{"formula": "tetragonal Ta3Nb3CN5", "sg": "P4mm", "xc": "PBEsol", "electronic DOS in a window of about ±0.4 eV centered on the Fermi energy [states/eV per atom]": 0.397}
{"formula": "hexagonal molybdenum rhenium sulfide (Mo3ReS8)", "sg": "P-6m2", "case": "(0001)-plane biaxial strain: -2.4%", "xc": "r2SCAN+D3(BJ)", "electronic DOS in a window of about ±0.4 eV centered on the Fermi energy [states/eV per atom]": 0.228, "energy relative to the unstrained structure [meV atom⁻¹]": 13.63, "average in-plane stress (σxx + σyy)/2 (tensile > 0) [GPa]": -5.301}
{"formula": "monoclinic Zr3CN2", "sg": "C2/m", "xc": "r²SCAN", "electronic DOS in a window of about ±0.4 eV centered on the Fermi energy [states/eV per atom]": 0.266}
{"formula": "Zr5TiN6", "sg": "C2/m", "xc": "r²SCAN", "electronic DOS in a window of about ±0.4 eV centered on the Fermi energy [states/eV per atom]": 0.353}
{"formula": "LiMn6In3Sb3", "sg": "P-6m2", "xc": "PBE", "electronic DOS in a window of about ±0.4 eV centered on the Fermi energy [states/eV per atom]": 0.629, "electron spin polarization in an energy window around EF [%]": -21.55, "largest local magnetic moment (spin contribution) [Bohr magnetons]": 2.759}
{"formula": "orthorhombic intermetallic MnFePt2", "sg": "Pmmm", "xc": "r²SCAN", "electronic DOS in a window of about ±0.4 eV centered on the Fermi energy [states/eV per atom]": 0.436, "largest local magnetic moment (spin contribution) [Bohr magnetons]": 3.846}
{"formula": "tetragonal lithium manganese vanadium fluoride (LiMnVF6)", "sg": "P4_2nm", "case": "under biaxial strain of -2.25% in the (110) plane, other dimensions fixed", "xc": "r²SCAN", "electronic DOS in a window of about ±0.4 eV centered on the Fermi energy [states/eV per atom]": 0.380, "electron spin polarization in an energy window around EF [%]": 100, "largest local magnetic moment (spin contribution) [Bohr magnetons]": 4.553, "energy relative to the unstrained structure [meV atom⁻¹]": 9.051, "average in-plane stress (σxx + σyy)/2 (tensile > 0) [GPa]": -5.265}
{"formula": "trigonal ordered W0.75Mo0.25B2", "sg": "P3m1", "case": "+0.8% axial strain in the [0001] direction", "xc": "PBE", "electronic DOS in a window of about ±0.4 eV centered on the Fermi energy [states/eV per atom]": 0.292, "energy relative to the unstrained structure [meV atom⁻¹]": 1.086, "tension-positive uniaxial stress [GPa]": 4.722}
{"formula": "orthorhombic intermetallic Ti3MoAl8", "sg": "Imm2", "xc": "PBEsol", "electronic DOS in a window of about ±0.4 eV centered on the Fermi energy [states/eV per atom]": 0.564}
{"formula": "trigonal Ti8Al2C3N3", "sg": "P-3m1", "case": "using the Hf8Al2C3N3 cell parameters", "xc": "PBE", "remark": "doubtful: the average over energy may be far from the value at the Fermi level itself, and can even change the other way", "electronic DOS in a window of about ±0.4 eV centered on the Fermi energy [states/eV per atom]": 0.493}
{"formula": "Ag2CoSnO4", "sg": "C2/m", "case": "spins alternating (010) planes", "xc": "PBE", "remark": "doubtful", "electronic DOS in a window of about ±0.4 eV centered on the Fermi energy [states/eV per atom]": 0.250}
{"formula": "tetragonal copper manganese antimonide (CuMnSb)", "sg": "I-4m2", "xc": "PBE", "electronic DOS in a window of about ±0.4 eV centered on the Fermi energy [states/eV per atom]": 0.376, "largest local magnetic moment (spin contribution) [Bohr magnetons]": 3.941, "lab value": "CuMnSb (cubic half-Heusler, F-43m): ordered moment = 3.9 μB (for Mn)"}
{"formula": "cubic silver selenide (AgSe)", "sg": "Fm-3m", "xc": "LDA", "electronic DOS in a window of about ±0.4 eV centered on the Fermi energy [states/eV per atom]": 0.473}
{"formula": "tetragonal intermetallic Au4Al5Sn3", "sg": "P-42m", "xc": "PBEsol", "electronic DOS in a window of about ±0.4 eV centered on the Fermi energy [states/eV per atom]": 0.313}
{"formula": "rhombohedral iron scandium indium sulfide (Fe2ScIn3S8)", "sg": "R-3m", "case": "(0001)-plane biaxial strain: -0.75%", "xc": "PBE", "electronic DOS in a window of about ±0.4 eV centered on the Fermi energy [states/eV per atom]": 0.387, "electron spin polarization in an energy window around EF [%]": -97.11, "largest local magnetic moment (spin contribution) [Bohr magnetons]": 3.257, "energy relative to the unstrained structure [meV atom⁻¹]": 1.050, "average in-plane stress (σxx + σyy)/2 (tensile > 0) [GPa]": -0.991}
{"formula": "monoclinic ordered MoSi0.5Ge1.5", "sg": "Pm", "xc": "PW91", "electronic DOS in a window of about ±0.4 eV centered on the Fermi energy [states/eV per atom]": 0.147}